Simulation summary

At the PBEsol level, Pd₃Co₃Fe₂ [P4mm, tetragonal] shows a density of states N(E) averaged over approximately EF ± 0.2 eV of 0.795 states/eV per atom, a spin polarization near the Fermi level of -53.35 % and a highest spin moment of any atom of 2.960 μB. Measurements on MnBaGe (P4/nmm) find an ordered moment of 3.7 μB (powder, for Mn, neutron diffraction). According to r2SCAN, MnBaGe [P4/nmm, tetragonal] has a density of states N(E) averaged over approximately EF ± 0.2 eV of 0.308 states/eV per atom and a highest spin moment of any atom of 3.877 μB. At the LDA level, RuRe₂B₂ [P4/mbm, tetragonal] shows a density of states N(E) averaged over approximately EF ± 0.2 eV of 0.625 states/eV per atom. According to WC, In₂TeS [R3̄m, rhombohedral] (at 0.5 GPa) has a density of states N(E) averaged over approximately EF ± 0.2 eV of 0.466 states/eV per atom and a mean Fermi speed of 7.566 10⁵ m/s.